DFT-PBEsol run on tetragonal NaCuO [P4/mmm] finished: density = 4.051 g/cm3, mean distance to the closest neighbouring atom = 2.003 angstrom, lattice parameter a = 3.422 angstrom, mean bond length between the Na site and its 2 nearest neighbours = 2.420 angstrom
DFT-PBEsol run on rhombohedral ScLaO3 [R3c] finished: density = 5.837 g/cm3, mean distance to the closest neighbouring atom = 2.126 angstrom, lattice parameter a = 5.731 angstrom, cell length c = 13.91 angstrom, mean bond length between the La site and its 6 nearest neighbours = 2.498 angstrom; vs experiment: ScLaO3 (perovskite, Pnma): density = 5.786 g/cm³ (from unit-cell volume)
rev-vdW-DF2 run on HgSnSb2Te5 [P3m1] finished: density = 7.047 g/cm3, mean distance to the closest neighbouring atom = 3.075 angstrom, lattice parameter a = 4.402 angstrom, cell length c = 16.86 angstrom, mean bond length between the Sn site and its 6 nearest neighbours = 3.143 angstrom
DFT (r2SCAN) run on SrCaZr2O6 [P4/mmm] finished: density = 4.788 g/cm3, mean distance to the closest neighbouring atom = 2.230 angstrom, lattice parameter a = 4.130 angstrom, cell length c = 8.258 angstrom, mean bond length between the Zr site and its 6 nearest neighbours = 2.065 angstrom
DFT-PBEsol run on BaMgIrO4 [I4mm] finished: density = 7.550 g/cm3, mean distance to the closest neighbouring atom = 2.043 angstrom, lattice parameter a = 3.893 angstrom, cell length c = 12.13 angstrom, mean bond length between the Mg site and its 9 nearest neighbours = 2.550 angstrom
DFT-PBE run on hexagonal Pt4GeSi [P-6m2] finished: density = 15.66 g/cm3, mean distance to the closest neighbouring atom = 2.550 angstrom, lattice parameter a = 4.162 angstrom, cell length c = 6.230 angstrom, mean first-shell distance ⟨R⟩ for the Pt site = 2.812 angstrom
DFT-PBE run on tetragonal La2ScTiO6 [P4/mmm] finished: density = 5.977 g/cm3, mean distance to the closest neighbouring atom = 2.150 angstrom, lattice parameter a = 5.678 angstrom, cell length c = 4.021 angstrom, mean bond length between the Ti site and its 6 nearest neighbours = 1.976 angstrom
DFT-PBE run on orthorhombic Na4SbNbAs4 [I222] finished: density = 3.467 g/cm3, mean distance to the closest neighbouring atom = 2.715 angstrom, lattice parameter a = 6.759 angstrom, unit-cell parameter b = 7.133 angstrom, cell length c = 12.05 angstrom, mean bond length between the Nb site and its 4 nearest neighbours = 2.485 angstrom
DFT-PBE run on monoclinic Cd3SSeTe [Cm], Cm order with 57% unlike pairs finished: density = 5.227 g/cm3, mean distance to the closest neighbouring atom = 2.639 angstrom, lattice parameter a = 7.648 angstrom, unit-cell parameter b = 13.27 angstrom, cell length c = 7.645 angstrom, β (conventional cell) = 109.4 °
DFT-PBE run on cubic WSe3 [Pm-3m] finished: density = 5.796 g/cm3, mean distance to the closest neighbouring atom = 2.470 angstrom, lattice parameter a = 4.940 angstrom, mean bond length between the Se site and its 2 nearest neighbours = 2.470 angstrom
DFT-PBEsol run on hexagonal SnGe [P63/mmc], at 4 GPa finished: density = 7.173 g/cm3, mean distance to the closest neighbouring atom = 2.822 angstrom, min. NN distance for Sn = 2.822 angstrom
DFT (r2SCAN) run on orthorhombic Hg3SeTe2 [C2221] finished: density = 7.731 g/cm3, mean distance to the closest neighbouring atom = 2.738 angstrom, lattice parameter a = 6.448 angstrom, unit-cell parameter b = 19.29 angstrom, cell length c = 6.465 angstrom
DFT-PBEsol run on rhombohedral SrSc2NbO6 [R32] finished: density = 4.838 g/cm3, mean distance to the closest neighbouring atom = 2.003 angstrom, lattice parameter a = 5.641 angstrom, cell length c = 13.69 angstrom, mean bond length between the Nb site and its 3 nearest neighbours = 1.931 angstrom
PBE+D3(BJ) run on monoclinic Bi3SbTe6 [C2/m] finished: density = 7.599 g/cm3, mean distance to the closest neighbouring atom = 3.056 angstrom, lattice parameter a = 15.10 angstrom, unit-cell parameter b = 8.713 angstrom, cell length c = 11.25 angstrom, β (conventional cell) = 116.6 °
DFT-PBE run on tetragonal NaTl [P4/mmm], P4/mmm order finished: density = 6.252 g/cm3, mean distance to the closest neighbouring atom = 3.343 angstrom, lattice parameter a = 5.394 angstrom, cell length c = 8.302 angstrom
DFT-PBEsol run on 4H-SiC [P63mc], started as P63mc finished: density = 3.216 g/cm3, mean distance to the closest neighbouring atom = 1.886 angstrom, lattice parameter a = 3.080 angstrom, cell length c = 10.08 angstrom, min. NN distance for Si = 1.884 angstrom; vs experiment: density = 3.2 g/cm³ (4H), a = 3.081, c = 10.085 Å (4H)
DFT-PBEsol run on cubic LaAlO3 [Pm-3m] finished: density = 6.606 g/cm3, mean distance to the closest neighbouring atom = 2.043 angstrom, lattice parameter a = 3.774 angstrom, mean bond length between the La site and its 12 nearest neighbours = 2.669 angstrom; vs experiment: a = 3.791 Å (cubic perovskite); LaAlO3 (perovskite, R-3c): density = 6.532 g/cm³ (from unit-cell volume)
rev-vdW-DF2 run on cubic GeS [Fm-3m] finished: density = 4.390 g/cm3, mean distance to the closest neighbouring atom = 2.705 angstrom, lattice parameter a = 5.411 angstrom, min. NN distance for Ge = 2.705 angstrom; vs experiment: GeS (amorphous): density = 3.31 g/cm³ (freshly precipitated powder)
DFT-PBEsol run on cubic Ta3Ag [Pm-3m] finished: density = 15.58 g/cm3, mean distance to the closest neighbouring atom = 2.905 angstrom, lattice parameter a = 4.109 angstrom, mean bond length between the Ta site and its 12 nearest neighbours = 2.905 angstrom
DFT-PBEsol run on CaC2-type LuC2 [I4/mmm] finished: density = 8.949 g/cm3, mean distance to the closest neighbouring atom = 1.652 angstrom, lattice parameter a = 3.510 angstrom, cell length c = 5.993 angstrom, mean bond length between the Lu site and its 10 nearest neighbours = 2.522 angstrom; vs experiment: density = 8.728 g/cm³ (X-ray), a = 3.563, c = 5.964 Å (CaC2 type, 297 K, neutron diffraction)
DFT-PBEsol run on B20 MnSi [P213], -2.25% biaxial strain in the (001) plane finished: density = 6.371 g/cm3, mean distance to the closest neighbouring atom = 2.239 angstrom, smallest first-neighbour distance of manganese = 2.239 angstrom, distance from manganese to the furthest atom in its first coordination sphere = 2.760 angstrom, strain component in the direction normal to (001) = 1.418 %; vs experiment: unstrained MnSi (cubic, P213): density = 5.9 g/cm³
DFT-PBE run on tetragonal Hg2SeTe [P-4m2] finished: density = 7.463 g/cm3, mean distance to the closest neighbouring atom = 2.774 angstrom, lattice parameter a = 4.580 angstrom, cell length c = 6.446 angstrom, mean bond length between the Hg site and its 4 nearest neighbours = 2.801 angstrom
DFT-PBEsol run on orthorhombic PbSiH8 [Amm2] finished: density = 4.373 g/cm3, mean distance to the closest neighbouring atom = 1.101 angstrom, lattice parameter a = 4.355 angstrom, unit-cell parameter b = 4.078 angstrom, cell length c = 10.40 angstrom, mean first-shell distance ⟨R⟩ for the Si site = 2.222 angstrom
DFT-PBE run on L21 LuCu2In finished: density = 9.748 g/cm3, mean distance to the closest neighbouring atom = 2.846 angstrom, lattice parameter a = 6.574 angstrom, mean bond length between the Lu site and its 8 nearest neighbours = 2.846 angstrom; vs experiment: a = 6.509 Å (diffraction)